BaBi3O4SeCl [P4/nmm] | r2SCAN | computed smallest direct gap 1.53 eV
calcite-type AlBO3 | HSE06 | computed smallest direct gap 8.05 eV
Sb4TeSe5 [P2_1/m], (100)-oriented surface | r²SCAN+rVV10 | surface energy σ 0.21 J/m2
MgAl2SnS5 [P-3m1] | HSE06 | computed energy band gap 1.06 eV
MgHf3S6 [C2/m], wavelength: 633, thickness: 10 | r²SCAN+rVV10 | smallest principal value of ħω_p 1.90 eV | E_p,mid/E_p,max of the three principal plasma energies 0.99 | energy width ΔE of the transparent range above the lowest plasmon resonance 0.98 eV | reflectivity at 633 nm 10 % | −Re(ε)/Im(ε) at a wavelength of 633 nm 0.00 | CIE 1976 lightness (L*) 47
Cu2GaAlSe4 [I-4] | r2SCAN | D_calc 5.17 g/cm³ | E_hull (compound itself excluded from the hull) 1 meV per atom | E_coh 3.71 eV atom⁻¹
Cu2CdPtO4 [Cmmm] | r²SCAN+U | D_calc 8.25 g/cm³ | E_hull (compound itself excluded from the hull) 17 meV per atom
SnSe [P63mc] | HSE06 | computed energy band gap 2.21 eV; vs measured: SnSe (orthorhombic GeS type, Pnma): band gap = 0.9 eV
Mg2CdAs2 [I41/acd], (112) surface | r2SCAN | ionization potential (IP) 4.32 eV
Pt2SnSiSe2 [P2_1] | HSE06 | computed smallest direct gap 1.37 eV
SrMg2Ga2N4 [P4/m] | r2SCAN | V/N 12.8 Å^3/atom
Ta3Si2N6 [P6_3/mmc] | Meep, on r²SCAN | extinction ratio of the wire grid at 248 nm 36.1 dB | optical transmission through the wire-grid polarizer (WGP) at 248 nm 43 %
Mg4ZrN4 [Cmcm] | HSE06 | V/N 12.9 Å^3/atom
AgCrVO3F3 [P2_12_12_1] | r²SCAN+U | E_f -2.29 eV atom⁻¹
MgAl2SiP4 [Cm] | r²SCAN, of the electrons alone, at long wavelengths | optical birefringence 0.047 | n 2.749
In3GaO6 [R-3] | HSE06 | computed energy band gap 3.03 eV
SiSF8 [P-4], (111)-oriented surface | r²SCAN+rVV10 | surface energy σ 0.08 J/m2
Zr3SeS5 [P31m] | r²SCAN+rVV10 | E_f -1.76 eV atom⁻¹
TmAuTe2 [C2/m] | r²SCAN+rVV10 | V/N 29.1 Å^3/atom
Zn4PdO5 [P42/mmc] | DD-r²SCANH with spin-orbit coupling | DD-r²SCANH direct–fundamental gap difference E_g,dir − E_g 0.64 eV
Y4Be4Al3Si [P-6m2] | r2SCAN | modulus of rigidity 59 GPa | Young's modulus (Y) 143 GPa
LiAsSeS [Cc] | DD-r²SCANH with spin-orbit coupling | DD-r²SCANH direct–fundamental gap difference E_g,dir − E_g 0.26 eV
MnP-type PdGe [Pnma] | r2SCAN | D_calc 9.21 g/cm³ | E_hull (compound itself excluded from the hull) -27 meV per atom | E_coh 4.41 eV atom⁻¹ | total DOS at the Fermi energy 0.25 per eV per atom
Rb2CdGeTe4 [Fddd] | r²SCAN+rVV10 | E_f -0.71 eV atom⁻¹